formula	space group	system	expt.	theory	remark	maximum zone-center phonon frequency (no LO-TO splitting) [1/cm]
delafossite copper indium oxide	-	+1% (10-10) biaxial strain	unstrained CuInO2 (3-layer polytype, R-3m): highest zone-centre phonon = 678 cm⁻¹ (powder, Raman)	DFT (LDA)	without LO-TO splitting	661
Al3N11Si6	P4bm	-	-	PET-OMAD-S (machine-learned potential)	without LO-TO splitting	1288
3C-SiC	F-43m	+3% biaxial strain in the (111) plane	unstrained SiC (3C (zinc blende), F-43m): highest zone-centre phonon = 797.5 cm⁻¹ (292 K, FTIR reflectance)	RPBE	without LO-TO splitting	755
alpha-cristobalite silica	P4_12_12	external pressure of 1.5 GPa	SiO2 (P41212) at ambient pressure: highest zone-centre phonon = 1196 cm⁻¹ (powder, infrared spectroscopy)	r²SCAN+rVV10	without LO-TO splitting	1169
GeSc2Se4	I-4m2	-	-	DFT-PBE	without LO-TO splitting	247
IrO4Rh	Cmmm	external pressure of 16 GPa	-	DFT-PBEsol	without LO-TO splitting	825
Ge5Si	P3m1	+0.75% (11-20) biaxial strain	-	GFN1-xTB (tight binding)	without LO-TO splitting	313
BInN6Sc4	Cm	-	-	PET-OMAD-S (machine-learned potential)	without LO-TO splitting	1145
AgW	Pm-3m	-	-	DFT-PBEsol	without LO-TO splitting	161
MgCoGeO4	Imma	-	-	MACE-MPA-0 (machine-learned potential)	without LO-TO splitting	644
MgO2Zn	R3m	+1.5% (0001) biaxial strain	-	DFT-PBE	without LO-TO splitting	519
AsBrCd2	P3m1	-0.5% (0001) biaxial strain	-	DFT-PBE	without LO-TO splitting	193
GeNi2PtSi2	Pm	-	-	PET-OMat-S (machine-learned potential)	without LO-TO splitting	385
Br2IK3	P-6m2	-	-	SevenNet-0 (machine-learned potential)	without LO-TO splitting	134
Ge5Si4Sn	I-4	-	-	DFT (LDA)	without LO-TO splitting	406
BaPbTi2O6	Amm2	on the lattice of BaPbSn2O6	-	DFT-PBEsol	without LO-TO splitting	582
CuKN2Pb	P-4m2	-	-	DFT-PBE	without LO-TO splitting	320
AlAs (aluminum arsenide)	-	at the lattice parameters of GaAs	unstrained AlAs (zinc blende, F-43m): highest zone-centre phonon = 363 cm⁻¹ (Raman)	PET-OMat-S (machine-learned potential)	without LO-TO splitting	343
ZnGeN2 (zinc germanium nitride)	P-6m2	-	ZnGeN2 (Pna21): highest zone-centre phonon = 785.9 cm⁻¹ (single crystal, polarized micro-Raman)	PBE+D3(BJ)	without LO-TO splitting	659
InN5Sc4	R-3m	-	-	DFT-r2SCAN	without LO-TO splitting	660
rocksalt potassium fluoride	-	-	highest zone-centre phonon = 185.8 cm⁻¹	DFT (LDA)	without LO-TO splitting	211
In5PAs4	Cm	-	-	GFN1-xTB (tight binding)	without LO-TO splitting	330
BrHgPSr	Pmm2	uniaxially strained by -1% along [001]	-	PET-OMAD-S+D3(BJ) (machine-learned potential)	without LO-TO splitting	344
O3PdSr2	Immm	-0.75% (100) biaxial strain	-	DFT-r2SCAN	without LO-TO splitting	660
GaTe	-	sheet, -0.75% biaxial strain in its plane	-	DFT-PBE	without LO-TO splitting	278
BaNb2O6Pb	P4/mmm	-	-	MACE-MPA-0 (machine-learned potential)	without LO-TO splitting	441
CrNiSe2	P-3m1	-	-	MACE-MPA-0 (machine-learned potential)	without LO-TO splitting	181
Cd2SeTe	P-4m2	+1% (001) biaxial strain	-	PET-MAD-S 1.6 (machine-learned potential)	without LO-TO splitting	159
Al2CuPt	P2/m	-	-	EAM (force field)	doubtful: it relaxed to a cell whose proportions differ from the given one's by over 8%; without LO-TO splitting	349
Ru3Cu	P-6m2	-	-	PET-OMat-S (machine-learned potential)	without LO-TO splitting	284
pyrochlore Lu2O7Zr2	-	-	-	DFT-PBEsol	without LO-TO splitting	774
BiTeCl (bismuth tellurochloride)	P6_3mc	-	-	PBE+D3(BJ)	without LO-TO splitting	194